## CoCrO3 [R3c]
DFT-PBE results
calculated electronic band gap: 0.18 eV

## TlNbO3 [C2/m]
hybrid DFT (HSE06) results
calculated electronic band gap: 3.55 eV

## AgAl2Cl7 [C2]
hybrid DFT (HSE06) results
calculated electronic band gap: 5.34 eV

## RbAuF4 [P42/m]
PBE0 results
calculated electronic band gap: 5.93 eV

## Tl3VO4 [Imm2]
hybrid DFT (HSE06) results
calculated electronic band gap: 3.37 eV

## byströmite (MgSb2O6)
hybrid DFT (HSE06) results
calculated electronic band gap: 3.20 eV
measured: optical gap = 4.3 eV (powder, optical)

## zinc-blende InP [F-43m]
DD-r²SCANH with spin-orbit coupling results
calculated electronic band gap: 1.46 eV
measured: band gap = 1.42 eV

## Na2AuAs [P3121]
hybrid DFT (HSE06) results
calculated electronic band gap: 1.59 eV